Computed values

Within PBE, HfRuPtSi2 (space group I-4m2) is found to have a volume of 15.7 Å³/atom.
Within r²SCAN+rVV10, B<sub>2</sub>NP (space group Amm2) (-4.5% strain applied along the [100] axis) is found to have a volume of 10.2 Å³/atom.
Within PET-OMAD-S (machine-learned potential), NaCl-type hafnium(IV) carbide is found to have a volume of 12.2 Å³/atom.
TiS<sub>2</sub> (titanium disulphide) (space group I4<sub>1</sub>/amd) was studied in GFN1-xTB (tight binding) (remark: doubtful: it relaxed to a cell whose proportions differ from the given one's by over 8%), where its volume equals 19.9 Å³/atom. In experiments on TiS2 (C2/m), the volume is 39.12 Å³/atom (diffraction).
Within r2SCAN, hawleyite (cadmium monosulfide) is found to have a volume of 25.3 Å³/atom. Measurements on CdS (F-43m) find a volume of 24.81 Å³/atom (diffraction).
Within PBE, KYS<sub>2</sub> (space group R-3m) is found to have a volume of 26.1 Å³/atom. Experiment gives it a volume of 25.54 Å³/atom (293 K, diffraction).
Al3Ag (space group P4/mmm) was studied in LDA, where its volume equals 15.8 Å³/atom.
KAgCl<sub>2</sub> (potassium dichloroargentate(I)) (space group P4/mmm) was studied in PBE+D4, where its volume equals 25.8 Å³/atom.
Within PBE, δ-tungsten monocarbide ((0001) biaxial strain, ε = +1%) is found to have a volume of 10.7 Å³/atom. As measured, unstrained WC (P-6m2) has a volume of 10.38 Å³/atom (diffraction).
Within GFN1-xTB (tight binding), ordered InP<sub>0.5</sub>As<sub>0.5</sub> (space group R-3m) is found to have a volume of 19.6 Å³/atom.
Within PET-OMAD-S (machine-learned potential), B1 lead monoselenide (external pressure of 4 GPa) is found to have a volume of 26.5 Å³/atom. In the lab, PbSe (Fm-3m) at ambient pressure shows a volume of 28.45 Å³/atom (120 K, diffraction).
WMoN (space group I4<sub>1</sub>md) was studied in r2SCAN, where its volume equals 12.0 Å³/atom.
rock-salt lead monotelluride (space group Fm-3m) was studied in PBE, where its volume equals 35.3 Å³/atom. In the lab, it shows a volume of 33.90 Å³/atom (diffraction).
Within PET-OMAD-S (machine-learned potential), half-Heusler yttrium platinum antimonide is found to have a volume of 23.2 Å³/atom. As measured, YPtSb (F-43m) has a volume of 23.05 Å³/atom (diffraction).
Within PBEsol, CsK<sub>2</sub>P (space group Fm-3m) is found to have a volume of 32.6 Å³/atom.
body-centered cubic elemental lithium ((001) biaxial strain, ε = -1.5%) was studied in PBEsol, where its volume equals 20.2 Å³/atom. In experiments on unstrained Li (Im-3m), the volume is 21.61 Å³/atom (293 K, diffraction).
Within PET-OMAD-S (machine-learned potential), InI (space group Cmcm) is found to have a volume of 34.5 Å³/atom. Experiment gives it a volume of 37.35 Å³/atom (diffraction).
Within rev-vdW-DF2, 3C-SiC (space group F-43m) is found to have a volume of 10.5 Å³/atom. Experiment gives it a volume of 10.35 Å³/atom (diffraction).
Within PET-OMat-S (machine-learned potential), anatase TiO2 (space group I41/amd) is found to have a volume of 11.7 Å³/atom. In experiments on TiO2 (I41/amd), the volume is 11.35 Å³/atom (298 K, diffraction).
rock-salt potassium hydride was studied in PBE, where its volume equals 23.1 Å³/atom. In experiments on it, the volume is 23.15 Å³/atom (diffraction).
Within LDA, Ni<sub>3</sub>Y<sub>2</sub>S<sub>2</sub> (space group R-3m) is found to have a volume of 15.8 Å³/atom.
Within PBE, PbGe3O8 (space group Immm) is found to have a volume of 11.0 Å³/atom.
L12 YPt3 (space group Pm-3m) was studied in r2SCAN, where its volume equals 17.2 Å³/atom. As measured, YPt3 (Pm-3m) has a volume of 16.84 Å³/atom (diffraction).
Within LDA, zinc-blende ZnS (space group F-43m) is found to have a volume of 18.7 Å³/atom. In the lab, ZnS (F-43m) shows a volume of 19.09 Å³/atom (diffraction).
Within PBE, omega-phase titanium is found to have a volume of 17.2 Å³/atom. When Ti (P63/mmc) is measured, the volume is 17.66 Å³/atom (diffraction).
rosiaite-type calcium metaantimonate was studied in PET-OMat-S (machine-learned potential), where its volume equals 13.9 Å³/atom. Measurements on CaSb2O6 (P-31m) find a volume of 13.27 Å³/atom (294 K, diffraction).
Within PBE, rock-salt columbium carbide (external pressure of 10 GPa) is found to have a volume of 11.1 Å³/atom. Experiment gives NbC (Fm-3m) at ambient pressure a volume of 11.16 Å³/atom (diffraction).
Within WC, K2NiF4-type distrontium titanate ((001) biaxial strain, ε = -2%) is found to have a volume of 13.1 Å³/atom. As measured, unstrained Sr2TiO4 (I4/mmm) has a volume of 13.58 Å³/atom (diffraction).
TaNbMoC<sub>2</sub> (space group R3m) was studied in r2SCAN, where its volume equals 12.4 Å³/atom.
Within Stillinger-Weber (force field), zinc-blende CdTe (space group F-43m) (at 3 GPa) is found to have a volume of 31.4 Å³/atom. In experiments on CdTe (F-43m) at ambient pressure, the volume is 34.01 Å³/atom (diffraction).
Within SCC-DFTB (tight binding), diamond (carbon) ((001) biaxial strain, ε = +1.6%) is found to have a volume of 5.8 Å³/atom. Experiment gives unstrained C (Fd-3m) a volume of 5.67 Å³/atom (303 K, diffraction).
c-boron monoarsenide (-1.5% strain applied along the [110] axis) was studied in GFN1-xTB (tight binding), where its volume equals 12.9 Å³/atom. In experiments on unstrained BAs (F-43m), the volume is 13.63 Å³/atom (diffraction).